DFT results

crystal	symmetry	case	theory	remark	atomic volume [Å³ per atom]	experiment
V6CrRu	Cmmm	-	DFT (PBEsol)	-	12.6	-
NaGaTe2	P-4m2, No. 115	biaxially strained by +0.5% in the (001) plane	vdW-DF-C09	-	34.3	-
Mg3PN3	P63/mmc	-	AM05	-	13.3	-
LaYO3	P3m1	-	r2SCAN meta-GGA	-	15.0	-
W2TiS5Te	Cm	+0.5% biaxial strain in the (001) plane	HSE06+D3	-	19.9	-
TiIrCu4	F-43m, No. 216	-	PET-OMat-S (machine-learned potential)	-	12.8	-
Sc2MnIr2NiAl2	P-4m2, No. 115	-	PET-OMat-S (machine-learned potential)	-	15.0	-
LiLuNiPb	F-43m, No. 216	biaxially strained by +0.5% in the (001) plane	DFT (PBEsol)	-	17.0	-
Ti5Pb	Cmmm	-0.5% biaxial strain in the (001) plane	DFT (PBEsol)	-	17.6	-
Pb3SnSeTe2S	Pmm2, No. 25	biaxially strained by -0.8% in the (001) plane	HSE06 hybrid DFT	doubtful: the cell may not be fully relaxed	30.4	-
P2S3 (diphosphorus trisulfide)	P2_1/c, No. 14	-	rev-vdW-DF2	-	22.0	-
C4H12I4N2	P-1, No. 2	P = 9 GPa	HSE06+D3	-	10.6	C4H12I4N2 (P-1) at ambient pressure: volume = 14.31 Å³/atom (85 K, diffraction)
WMnSe4	C2/m, No. 12	-	rev-vdW-DF2	-	20.4	-
W3BC3	Imm2	-	BEEF-vdW	-	10.3	-
GeZnSi2O6	P3m1, No. 156	-	DFT (PBEsol)	-	10.2	-
VWB4	Pmmm, No. 47	ε_[100] = +2%, uniaxial	r2SCAN+SOC	-	8.4	-
MgCo2O3	C2/m, No. 12	-	PET-OMat-S (machine-learned potential)	-	9.8	-
Ti2WAl2	C2/m, No. 12	biaxially strained by +1.2% in the (001) plane	r2SCAN meta-GGA	-	16.2	-
Li3Y3Pd2PtSi3	Imm2, No. 44	-	GAM	-	16.3	-
CdSnZn2Te4	Aem2, No. 39	-	DFT (PBEsol)	-	33.2	-
InGeP	P3m1, No. 156	biaxially strained by +0.75% in the (0001) plane	PBEsol+D3(BJ)	-	24.2	-
Sr2CaSnO	P4/mmm	-	MACE-MPA-0+D3(BJ) (machine-learned potential)	-	25.0	-
CaZn	Pm-3m, No. 221	-	HSE06 hybrid DFT	-	25.6	-
Y3Sb2Te	P-3m1	-	OFR2	-	28.8	-
I	I4/mmm	-	r2SCAN+rVV10	-	38.3	I (Cmce): volume = 42.63 Å³/atom (diffraction)
InB2N2Sb	P3m1, No. 156	-	r2SCAN+rVV10	-	14.3	-
wurtzite-stannite Cu2CdSiS4	-	biaxially strained by -0.75% in the (010) plane	DFT (PBEsol)	-	18.6	unstrained Cu2CdSiS4 (Pmn21): volume = 19.24 Å³/atom (diffraction)
Pb3SiC	Cm	-	DFT (PBEsol)	-	25.4	-
Zr2SnS6	P-3m1, No. 164	biaxially strained by -2.4% in the (0001) plane	r2SCAN+D3(BJ)	-	21.9	-
Ru2RhNiAl4	P4mm, No. 99	-	PET-OMat-S (machine-learned potential)	-	13.2	-
CaTiS3	Pm-3m	-	r2SCAN meta-GGA	-	21.2	-
CrCoFe6	I4/mmm, No. 139	-	r2SCAN meta-GGA	doubtful	11.8	-